compound  symmetry  case  method  remark  result  experiment
Ag2In2GeSe6  Cc  -  MS2  -  calculated Eg^dir 0.65 eV  band gap = 1.62 eV (100 K, optical absorption edge)
YB4  P4/mbm  -  rev-vdW-DF2  -  lattice constant a 7.087 Å; unit-cell parameter c 4.011 Å  a = 7.11, c = 4.019 Å (tetragonal)
CoP (cobalt phosphide)  #62  -  MS2  -  spin magnetic moment of Co 0.30 μ_B  -
β-K3AlF6  I4/m  -  vdW-DF-cx  -  E_form -3.26 eV per atom  K3AlF6 (I41/a): formation enthalpy = -795 kcal/mol (298 K)
SrHI3O9  #14  r²SCAN-relaxed geometry  r²SCANh  -  calculated Eg^dir 4.45 eV  -
Ba2CuTeO6  #12  -  r²SCAN+rVV10  the highest of several in any direction; with HSE06's ε∞  longitudinal optical phonon frequency at the Γ point 733 cm⁻¹  -
tetragonal KHF2  -  -  B3LYP  the highest polar mode's  zone-center TO phonon frequency 1343 cm⁻¹  -
CsGdHgSe3 (cesium gadolinium mercury selenide)  #63  -  HSE06+D3  -  E_form -1.45 eV per atom  -
ZrSiS  #129  -  LAK  -  bulk modulus 123 GPa  bulk modulus = 141 GPa (tetragonal PbFCl-type, high-pressure synchrotron XRD)
Tl2O (thallium oxide)  #166  -  revPBE+D3  -  E_form -0.55 eV per atom  formation enthalpy = -42.7 kcal/mol (298 K)
spinel FeCr2S4  Fd-3m  -  HSE06+D3  D3 may have made this false  E_form -1.17 eV per atom  formation enthalpy = -566.8 kJ/mol (daubreelite, 298.15 K)
EuIr2Si2  I4/mmm  -  HSE06+D3  -  Debye temperature θD 407 K  Debye temperature = 270 K (single crystal, calorimetric, low-temperature specific heat)